| Crystal | Symmetry | System | experiment | Method | Remark | Result |
|---|---|---|---|---|---|---|
| hexagonal Bi1 Na6 Sb1 | P-6m2 | -1% uniaxial strain along [0001] | - | GGA-PBEsol | - | strain energy 0.605 meV atom⁻¹; σ_uniaxial (tensile > 0) -0.469 GPa |
| tetragonal Ge1 O8 Sn3 | P-4m2 | - | - | GGA-PBE | - | G_VRH 50.73 GPa; Young's modulus (Voigt–Reuss–Hill average) 136.1 GPa; Poisson's ratio (Voigt–Reuss–Hill average) 0.342; polycrystalline longitudinal elastic wave velocity v_l 6.055 km/s; polycrystalline transverse sound velocity 2.969 km/s |
| hexagonal As1 B3 N2 | P-6m2 | - | - | rev-vdW-DF2 | - | average volume per atom 11.2 Å3/atom |
| Pb3O2S | P-3m1 | - | - | MACE-MPA-0 (machine-learned potential) | - | C11 73.48 GPa; C12 94.03 GPa; C13 61.81 GPa; C33 97.65 GPa; C44 9.06 GPa |
| CrTiZrN3 | Imm2 | -0.5% biaxial strain in the (001) plane | - | GGA-PBE | - | net magnetization 0.36 Bohr magnetons per atom |
| hexagonal Nb1 Se2 Te2 Y1 | P-6m2 | - | - | r2SCAN+D3(BJ) | - | average volume per atom 27.4 Å3/atom |
| Co2Si-type dinickel germanide | - | -2.25% biaxial strain in the (001) plane, other dimensions held | - | WC | - | DOS within ~0.4 eV of E_F 0.476 states/eV per atom |
| Ge1 In2 S1 Te3 | - | sheet | - | RPBE | - | work function 4.80 eV |
| Co2Cu3 | R-3m | -3% biaxial strain in the (0001) plane | - | EAM (force field) | - | average volume per atom 11.0 Å3/atom |
| B2 CuZr | - | - | - | GGA-PBEsol | doubtful: the average over energy may be far from the value at the Fermi level itself, and can even change the other way | DOS within ~0.2 eV of E_F 1.365 states/eV per atom |
| Ga1 In3 S1 Se3 | - | sheet, +0.75% biaxial strain in its plane | - | HSE | - | calculated bandgap 2.16 eV |
| hexagonal Hf3 Sc1 | P63/mmc | +0.8% uniaxial strain along [0001] | - | GGA-PBE | - | mean transverse strain ε_trans -0.194 % |
| GaAlN2 | P3m1 | - | - | r²SCAN | - | CBM effective mass 0.30 m_e |
| AgCuNiSn | R3m | - | - | r2SCAN+rVV10 | - | average volume per atom 14.9 Å3/atom |
| cubic Al1 Mo2 Ti1 | Fm-3m | on the lattice of TiRu2Al | - | GGA-PBEsol | - | DOS within ~0.2 eV of E_F 1.256 states/eV per atom; average v_F 3.493 10⁵ m/s |
| wurtzite aluminum monophosphide | - | +1% biaxial strain in the (0001) plane | unstrained AlP (F-43m): static permittivity 10.2 (approximate value) | GGA-PBEsol | - | static ε_r 10.7 |
| Ba2SnTiO6 | P4/mmm | +1% uniaxial strain along [100] | - | GGA-PBEsol | - | strain energy 0.908 meV atom⁻¹; σ_uniaxial (tensile > 0) 2.334 GPa |
| cementite-type tricobalt carbide | - | -1.2% uniaxial strain along [100] | Co3C (Pnma): a = 4.993, b = 6.707, c = 4.444 Å (diffraction reference data, on the paper's own axes); unstrained Co3C (Pnma): density 8.07 g/cm³ (X-ray density) | GGA-PBEsol | - | cell parameter a 4.819 Å; cell parameter along the b axis 6.609 Å; c lattice constant 4.380 Å; crystallographic density D_x 8.992 g cm⁻³; mean NN distance 1.922 Å; shortest C–X distance (X in the first shell) 1.899 Å |
| monoclinic Al1 Bi4 Ga1 Sb6 | Pm | - | - | r²SCAN | - | formation energy 0.04 eV atom⁻¹ |
| monoclinic K6 Nb1 Se16 Ta1 | C2 | -1% biaxial strain in the (001) plane | - | GGA-PBE | - | average volume per atom 31.5 Å3/atom |
| tetragonal Ag1 Ti2 | I4/mmm | on the lattice of Zr2Ag | - | GGA-PBE | - | average v_F 2.923 10⁵ m/s |
| hexagonal Ba3 S2 Se1 | P-6m2 | - | - | PET-MAD-S 1.6 (machine-learned potential) | - | bulk elastic modulus 42 GPa |
| TaNbSe5 | Cm | +3% uniaxial strain along [001] | - | AM05 | - | calculated bandgap 0.47 eV |
| B2 AuCd | Pm-3m | +0.8% biaxial strain in the (001) plane | - | revPBE | - | lowest Γ-point phonon frequency excluding acoustic modes (imaginary reported as negative) 116.0 cm⁻¹ |
| S3 Sb1 Sc1 | - | sheet | - | GGA-PBE | doubtful | EA 3.85 eV |
| tetragonal Al3 As4 Ga2 N1 | I-4m2 | - | - | GFN1-xTB (tight binding) | - | bulk elastic modulus 63 GPa |
| tetragonal Co5 Ni1 Ti4 | P4/mmm | +1% biaxial strain in the (110) plane, other dimensions held | - | PET-OMat-S (machine-learned potential) | - | strain energy 2.771 meV atom⁻¹; ⟨σ_∥⟩ (tension positive) 3.399 GPa |
| zinc-blende GaAs | F-43m | -2% biaxial strain in the (001) plane | - | GGA-PBE | - | strain energy 6.731 meV atom⁻¹; ⟨σ_∥⟩ (tension positive) -2.277 GPa |
| In4As3Sb | Cm | +1% biaxial strain in the (001) plane | - | PET-OMat-S (machine-learned potential) | - | average volume per atom 31.7 Å3/atom |
| cubic Cd3 Na2 Se4 | P-43m | - | - | MS2 | - | CBM effective mass 0.15 m_e |
| Ir | Im-3m | - | Ir (phase not stated): band gap 0 eV (metallic, no gap) | LAK | - | calculated bandgap 0.00 eV |
| InGaAsSb | Cm | +3% biaxial strain in the (010) plane | - | TASK | doubtful: so small a gap may close between the k-points | calculated bandgap 0.04 eV |